{"compound": "Tl2ZrBr6", "space_group": "C2/m", "method": "PET-MAD-S 1.6 (machine-learned potential)", "remark": "without LO-TO splitting", "ω_max(Γ) [1/cm]": 221}
{"compound": "Mg2YPd2", "space_group": "I4/mmm", "method": "DFT-PBEsol", "remark": "without LO-TO splitting", "ω_max(Γ) [1/cm]": 346}
{"compound": "LaThN2I", "space_group": "P21/m", "system": "at 1 GPa", "method": "DFT-r2SCAN", "remark": "without LO-TO splitting", "ω_max(Γ) [1/cm]": 605}
{"compound": "VTi2SiC4", "space_group": "P3m1", "method": "GFN1-xTB (tight binding)", "remark": "without LO-TO splitting", "ω_max(Γ) [1/cm]": 754}
{"compound": "ZrAgGa2", "space_group": "P4/mmm", "system": "(001) biaxial strain, ε = +3%", "method": "PET-OMAD-S (machine-learned potential)", "remark": "without LO-TO splitting", "ω_max(Γ) [1/cm]": 212}
{"compound": "CuGaSiSe4", "space_group": "I-4", "method": "PET-OMAD-S (machine-learned potential)", "remark": "without LO-TO splitting", "ω_max(Γ) [1/cm]": 406}
{"compound": "Ga5AlP4Sb2", "space_group": "Pmm2", "method": "MACE-MPA-0 (machine-learned potential)", "remark": "without LO-TO splitting", "ω_max(Γ) [1/cm]": 393}
{"compound": "ScPtAs", "space_group": "F-43m", "method": "WC", "remark": "without LO-TO splitting", "ω_max(Γ) [1/cm]": 242}
{"compound": "RbKNaTiOF5", "space_group": "Imm2", "method": "DFT-HSE06", "remark": "without LO-TO splitting", "ω_max(Γ) [1/cm]": 909}
{"compound": "In2As", "space_group": "P6_3/mmc", "method": "DFT-PBEsol", "remark": "without LO-TO splitting", "ω_max(Γ) [1/cm]": 130}
{"compound": "InSnSb", "space_group": "P3m1", "system": "lattice fixed to that of AuSnSb", "method": "DFT-HSE06", "remark": "without LO-TO splitting", "ω_max(Γ) [1/cm]": 147}
{"compound": "Mg2Cd3S3Te2", "space_group": "R3m", "method": "DFT-HSE06", "remark": "without LO-TO splitting", "ω_max(Γ) [1/cm]": 369}
{"compound": "Rb5KO2Te", "space_group": "P4/mmm", "method": "DFT-r2SCAN", "remark": "without LO-TO splitting", "ω_max(Γ) [1/cm]": 296}
{"compound": "YPb2", "space_group": "Cmcm", "system": "+0.75% biaxial strain in the (100) plane", "method": "DFT-r2SCAN", "remark": "without LO-TO splitting", "ω_max(Γ) [1/cm]": 148}
{"compound": "LaHfCu2", "space_group": "P4/mmm", "system": "lattice fixed to that of LaHfRh2", "method": "PET-OMat-S (machine-learned potential)", "remark": "without LO-TO splitting", "ω_max(Γ) [1/cm]": 146}
{"compound": "osmium tetraoxide", "space_group": "I-42m", "method": "DFT (LDA)", "remark": "without LO-TO splitting", "ω_max(Γ) [1/cm]": 1013}
{"compound": "AlPS3Se", "space_group": "P1", "system": "(001) biaxial strain, ε = -0.8%", "method": "DFT-PBEsol", "remark": "without LO-TO splitting", "ω_max(Γ) [1/cm]": 533}
{"compound": "Ba5Au2O8", "space_group": "I4/mmm", "method": "MACE-MPA-0 (machine-learned potential)", "remark": "without LO-TO splitting", "ω_max(Γ) [1/cm]": 509}
{"compound": "MgCd3SeTe3", "space_group": "P3m1", "system": "+1.5% axial strain in the [11-20] direction", "method": "DFT-r2SCAN", "remark": "without LO-TO splitting", "ω_max(Γ) [1/cm]": 262}
{"compound": "Sr2RuGa", "space_group": "R3m", "system": "(0001) biaxial strain, ε = -0.75%", "method": "DFT-PBEsol", "remark": "without LO-TO splitting", "ω_max(Γ) [1/cm]": 260}
{"compound": "Mg2AlNO2", "space_group": "Cmc2_1", "method": "DFT-r2SCAN", "remark": "without LO-TO splitting", "ω_max(Γ) [1/cm]": 785}
{"compound": "Zr8Co2NiPd", "space_group": "P422", "method": "EAM (force field)", "remark": "without LO-TO splitting", "ω_max(Γ) [1/cm]": 259}
{"compound": "delta-TaNO", "system": "+1.5% biaxial strain in (001), no Poisson relaxation", "expt.": "unstrained TaNO (P21/c): highest zone-centre phonon 835 cm⁻¹ (powder, Raman at ambient conditions)", "method": "DFT-r2SCAN", "remark": "without LO-TO splitting", "ω_max(Γ) [1/cm]": 785}
{"compound": "PbCd3S2Te2", "space_group": "P3m1", "method": "DFT-r2SCAN", "remark": "without LO-TO splitting", "ω_max(Γ) [1/cm]": 252}